At the optB88-vdW level, Nb$_{4}$P$_{2}$O [#187] (at p = 2 GPa) shows a DOS near E$_{F}$ (about ±0.2 eV) of 0.484 states/eV per atom. According to DFT (PBEsol), CaMoO$_{3}$ [#63] has a heat of formation of -2.44 eV per atom. Experimentally, CaMoO3 (Pnma) has a formation enthalpy of -296 kcal/mol (298 K). At the HSE06@PBE level, CaAl2HfO6 [Imm2] shows a theoretical smallest valence-to-conduction band gap at the same k-point of 6.104 eV. According to DFT (PBEsol), K$_{2}$CoNiF$_{6}$ [#123] (ε$_{biax}$ = -0.5% in the (001) plane) (remark: doubtful: the run may have ended in a false, metastable or unconverged electronic or spin state) has a volume per atom of 12.8 Å³/atom. According to optB88-vdW, PbHgTe$_{2}$ [#166] has a theoretical energy band gap of 0.00 eV. According to revPBE, YNbPdZn [#6] (remark: doubtful: it includes the strain energy of another functional's geometry) has a heat of formation of -0.16 eV per atom. According to DFT (PBE), PbSiCSn [#160] (remark: doubtful: it includes the strain energy of another functional's geometry) has a heat of formation of 0.53 eV per atom. According to r2SCAN meta-GGA, PrBi2O4Br [P4/mmm] (on the lattice of PrBi2O4I) has a DOS near E$_{F}$ (about ±0.2 eV) of 0.297 states/eV per atom, a spin polarization around the Fermi energy of 91.83 % and a maximum local spin moment of 1.773 μ_B. According to PBE+U, MgTiO$_{3}$ [#99] (at p = 5 GPa) (remark: doubtful) has an orientationally averaged effective hole mass (harmonic average) of 1.624 m0. According to rVV10, Ga$_{2}$NCl [#156] has a volumetric mass density of 3.925 g/cm3, an avg. NN distance r$_{NN}$ of 2.246 Å, a length of lattice vector a of 3.293 Å, a c of 34.05 Å and an average Cl-site bond length (first coordination sphere) of 3.068 Å. At the DFT (PBEsol) level, In$_{5}$AlP$_{4}$As$_{2}$ [#8] shows a heat of formation of -0.24 eV per atom. At the DFT (PBE) level, NbW [#11] (at p = 12 GPa) shows a DOS near E$_{F}$ (about ±0.2 eV) of 0.611 states/eV per atom and an enthalpy difference with respect to the Cmmm structure of -0.160 meV/atom. According to GLLB-SC, Sr$_{2}$SCl$_{2}$ [#72] has a theoretical smallest valence-to-conduction band gap at the same k-point of 6.622 eV. At the revPBE level, Pb$_{2}$SSe [#25] (remark: doubtful) shows an orientationally averaged effective hole mass (harmonic average) of 0.159 m0. According to r2SCAN meta-GGA, CaCo$_{2}$O$_{4}$ [#227] has an electron band mass of 1.31 m0. According to DFT (PBE), PbSi$_{7}$C$_{8}$ [#156] (remark: doubtful: it includes the strain energy of another functional's geometry) has a heat of formation of 0.09 eV per atom. According to AM05, B32 LiZn has a DOS near E$_{F}$ (about ±0.2 eV) of 0.303 states/eV per atom and a Fermi-surface average of v$_{F}$ of 10.18 10⁵ m/s. At the DFT (PBEsol) level, LiBiO3 [R3c] shows a lowest zone-centre optic mode frequency (negative when imaginary) of 154.0 cm^-1. According to PET-OMAD-S (machine-learned potential), Na$_{3}$LiI$_{4}$ [#215] has a heat of formation of -1.30 eV per atom. According to DFT (PBEsol), MgGeTi2O6 [R3] (ε_biax = -3% in the (11-20) plane) has a theoretical energy band gap of 1.39 eV. At the MS2 level, ZrNb$_{2}$TiSi$_{4}$ [#25] (remark: doubtful) shows a volume per atom of 16.0 Å³/atom. At the r2SCAN meta-GGA level, vacancy-ordered double perovskite Cs$_{2}$SnI$_{6}$ (ε$_{biax}$ = -1% in the (001) plane) shows a volume per atom of 45.7 Å³/atom. When unstrained Cs2SnI6 (Fm-3m) is measured, the volume is 43.67 Å³/atom (293 K, diffraction). At the GLLB-SC level, 3C-SiC (ε$_{biax}$ = +1.5% in the (111) plane) shows an electron band mass of 0.31 m0. In experiments on unstrained SiC (zincblende, F-43m), the electron mass is 0.31 m_e. At the DFT (PBEsol) level, rutile HfO2 [P42/mnm] (+3% uniaxial strain along [110], other dimensions held) shows a lowest zone-centre optic mode frequency (negative when imaginary) of 92.54 cm^-1, an average electronic part of the relative permittivity of 4.717 and a directionally averaged long-wavelength refractive index of 2.172. Experiment gives unstrained HfO2 (phase not stated) an electronic permittivity of 4 (refractive index squared) and a refractive index of 1.95 (infrared).